Simulation summary

HISS predicts that orthorhombic Nb3W6Ta2Mo [Immm] (at 4.5 GPa) has an electronic density of states near the Fermi level (within about 0.4 eV) of 0.524 states/eV per atom.
r²SCAN+D3(BJ) predicts that monoclinic C20H8Cl4N2 [P21/c] (at 1 GPa) (remark: without LO-TO splitting) has a highest phonon wavenumber at q = 0 (without LO–TO splitting) of 3235 1/cm.
LDA predicts that Ni3Co2 [C2/c] has an electronic density of states near the Fermi level (within about 0.2 eV) of 1.141 states/eV per atom, a near-EF spin polarization of -70.88 % and a largest local magnetic moment (spin contribution) of 1.759 μB.
r²SCAN gives hexagonal Hf2CSe [P63/mmc] (+2.4% biaxial strain in the (0001) plane) an electronic density of states near the Fermi level (within about 0.2 eV) of 0.173 states/eV per atom, an E_strain of 19.05 meV per atom and an average in-plane normal stress (+ tensile, − compressive) of 7.844 GPa.
GGA-PBEsol predicts that DyRu2BP [Cmcm] has a lattice constant a of 3.816 Å, a unit-cell parameter b of 10.97 Å, a lattice constant c of 7.001 Å, a density of 9.214 g/cm3, an average nearest-neighbor distance of 2.165 Å and a shortest bond length from Ru to its first coordination sphere of 1.921 Å.
r²SCAN+rVV10 gives tetragonal Pb2ZrTiN4 [P4mm] a reciprocal of the direction-averaged inverse hole effective mass of 0.313 mₑ.
HSE predicts that orthorhombic TaCoNi [Cmcm] has a theoretical energy gap of 0.00 eV.
GAM predicts that tetragonal Nb4P5 [I4/m] (+0.5% biaxial strain in the (001) plane) has a volume of 16.1 Å3/atom.
r²SCAN predicts that La2ZnSi [P4/mmm] (remark: doubtful) has an electronic density of states near the Fermi level (within about 0.2 eV) of 0.546 states/eV per atom.
r²SCAN predicts that orthorhombic ZrAuPb [Pnma] has a density of 12.51 g/cm3, an average nearest-neighbor distance of 2.880 Å, a lattice constant a of 6.622 Å, a unit-cell parameter b of 4.750 Å, a lattice constant c of 8.365 Å and a mean bond length between the Pb site and its 10 nearest neighbours of 3.084 Å.
rVV10 gives coronene (C24H12) (at 1 GPa) a volume of 8.9 Å3/atom. Experimentally, C24H12 (P21/c) at ambient pressure has a volume of 9.85 Å³/atom (diffraction).
PET-OMAD-S+D3(BJ) (machine-learned potential) predicts that monoclinic Bi4Sb2Se9 [Cm] has a volume of 26.0 Å3/atom.